First-principles data

* monoclinic Ca₂VAsO₇ (Cm, #8), +1% uniaxial strain along [100]: mBEEF V/N 15.1 Å³ per atom
* Fr2TlScCl6 (Fm-3m): r2SCAN hole effective mass mh* harmonically averaged over directions 0.725 m_0
* rocksalt magnesium oxide: HSE06+BSE index of refraction at 589 nm (excitons included) 1.849; vs measured: refractive index = 1.74 (at 589 nm)
* tetragonal CaNiGeSi₂ (I4mm, #107): HISS (remark: without LO-TO splitting) maximum zone-center phonon frequency (no LO-TO splitting) 347 1/cm
* tetragonal silver indium telluride (I4̄2m, #121), +0.5% biaxial strain in the (110) plane: PBEsol (remark: without LO-TO splitting) maximum zone-center phonon frequency (no LO-TO splitting) 211 1/cm; vs measured: unstrained AgInTe2 (I-42d): highest zone-centre phonon = 168 cm⁻¹ (far-infrared reflectivity)
* rhombohedral NaYIn₂I₆ (R3, #146): mTASK computed band gap Eg 4.19 eV
* trigonal Sc₅FeSe₆ (P3̄1m, #162): HSE06 (remark: not the ground state) electronic DOS in a window of about ±0.4 eV centered on the Fermi energy 0.357 states/eV per atom, DOS spin polarization near EF -8.78 %, max. atomic spin moment ms 2.903 Bohr magnetons
* hexagonal Sr₃ZnAl₃Si₂ (P6̄2m, #189): PBEsol (remark: without LO-TO splitting) maximum zone-center phonon frequency (no LO-TO splitting) 249 1/cm
* monoclinic Ti₄CuAgAl₆ (C2/m, #12): HSE06 transverse sound velocity vt of the polycrystalline aggregate 4.131 km/s, θD from elastic constants 545.0 K
* monoclinic HgZn₃TeS₃ (Cm, #8): PET-OMAD-S (machine-learned potential) transverse sound velocity vt of the polycrystalline aggregate 2.092 km/s, θD from elastic constants 246.5 K
* rhombohedral ordered In₀.₅Al₁.₅O₃ (R3̄, #148): AM05 formation enthalpy -2.52 eV/atom
* triclinic Ta₅Mo (P1̄, #2): PET-OMat-S (machine-learned potential) V/N 17.8 Å³ per atom